DFT results

We ran PBE+D3(BJ) on InPS2Te2 (space group C2) and found that its atomic volume is 29.3 Å³ per atom.
When the lithium lutetium aluminum selenide LiLu₄AlSe₈ (space group F4̄3m) (biaxially strained by +1.2% in the (110) plane) is calculated with DFT-PBE, the hole conductivity effective mass (directional harmonic mean) is 0.381 m_e.
When Ti2TaNbRu4 (space group P4/mmm) is calculated with PET-OMat-S (machine-learned potential), the ΔEf is -0.48 eV per atom.
When the indium gold selenide In₃Au₅Se₄ (space group C2/m) is calculated with MACE-MPA-0 (machine-learned potential), the ΔEf is -0.06 eV per atom.
We ran DFT-PBEsol on B3PAsSb (space group P3m1) (remark: without LO-TO splitting) and found that its highest Γ-point phonon frequency is 778 cm-1.
We ran DFT-PBE on NaLaTi2O6 (space group Amm2) (-1.2% biaxial strain in the (010) plane) (remark: doubtful) and found that its hole conductivity effective mass (directional harmonic mean) is 1.220 m_e.
When Cd7 S3 Se2 Te2 (space group Imm2) (biaxially strained by -1% in the (010) plane) is calculated with DFT-PBE, the cell length a is 4.343 Å, the b lattice parameter is 31.09 Å, the c-axis length is 6.112 Å, the crystal density is 5.217 g cm⁻³, the average distance from each atom to its closest neighbor is 2.633 Å and the minimum first-shell coordination distance d_min of S is 2.568 Å.
We ran DFT-PBEsol on the aluminum indium phosphide AlInP₂ (space group P3m1) and found that its ΔEf is -0.17 eV per atom.
When the scandium lead tantalum oxide ScPb₂TaO₆ (space group Imm2) (Pmm2 configuration, 100% heteroatomic pairs) is calculated with DFT-PBE, the effective mass of electrons is 0.32 m_e.
We ran DFT-PBEsol on Au2 In2 O3 S3 (space group C2) (biaxially strained by +1% in the (100) plane) and found that its cell length a is 13.11 Å, its b lattice parameter is 4.080 Å, its c-axis length is 8.435 Å, its crystal density is 7.207 g cm⁻³, its average distance from each atom to its closest neighbor is 2.088 Å and its minimum first-shell coordination distance d_min of O is 2.073 Å.
We ran DFT-PBE on MgEr4Ni (space group F-43m) and found that its cell length a is 13.47 Å. As measured, it has a = 13.543 Å (X-ray diffraction).
We ran DFT-r2SCAN on the hafnium zirconium titanium oxide HfZrTi₂O₈ (space group Cm) (under uniaxial strain of -1% in the [010] direction) and found that its static εr is 18.8.